In the lab, CdO (rocksalt, Fm-3m) shows a highest zone-centre phonon of 262 cm⁻¹ (infrared measurements). wurtzite CdO was studied in SevenNet-0 (machine-learned potential) (remark: without LO-TO splitting), where its top optical phonon equals 419 cm-1.
Within PBEsol, MgZnO2 [R-3m] (-1% uniaxial strain along [0001]) (remark: without LO-TO splitting) is found to have a top optical phonon of 616 cm-1.
When CdTe (F-43m) is measured, the highest zone-centre phonon is 141 cm⁻¹ (Raman scattering). Within WC, wurtzite CdTe [No. 186] (remark: without LO-TO splitting) is found to have a top optical phonon of 156 cm-1.
the tantalum niobium tungsten carbide TaNbWC$_{3}$ [No. 44] was studied in MACE-MPA-0 (machine-learned potential) (remark: without LO-TO splitting), where its top optical phonon equals 568 cm-1.
the barium titanium hafnium oxide BaTi$_{2}$HfO$_{6}$ [No. 146] was studied in PET-OMat-S (machine-learned potential) (remark: without LO-TO splitting), where its top optical phonon equals 563 cm-1.
Within MACE-MPA-0+D3(BJ) (machine-learned potential), the lanthanum aluminum oxide La$_{5}$AlO$_{9}$ [No. 156] (remark: without LO-TO splitting) is found to have a top optical phonon of 661 cm-1.
Within PET-OMat-S (machine-learned potential), the scandium indium nitride Sc$_{6}$InN$_{7}$ [No. 166] (remark: without LO-TO splitting) is found to have a top optical phonon of 630 cm-1.
Within WC, cubic perovskite GeTiO$_{3}$ (remark: without LO-TO splitting) is found to have a top optical phonon of 581 cm-1.
BaPbSn2O6 [P4/mmm] was studied in SevenNet-0 (machine-learned potential) (remark: without LO-TO splitting), where its top optical phonon equals 674 cm-1.
In$_{4}$Sb$_{3}$N [No. 215] was studied in r2SCAN (remark: without LO-TO splitting), where its top optical phonon equals 395 cm-1.
In experiments on unstrained BaS (Fm-3m), the highest zone-centre phonon is 150 cm⁻¹ (infrared reflection TO mode). Within PBEsol, the barium sulfide BaS [No. 194] (+0.8% uniaxial deformation along [1-100]) (remark: without LO-TO splitting) is found to have a top optical phonon of 230 cm-1.
Within MACE-MPA-0+D3(BJ) (machine-learned potential), Sr2HfPbO6 [Fm-3m] (remark: without LO-TO splitting) is found to have a top optical phonon of 794 cm-1.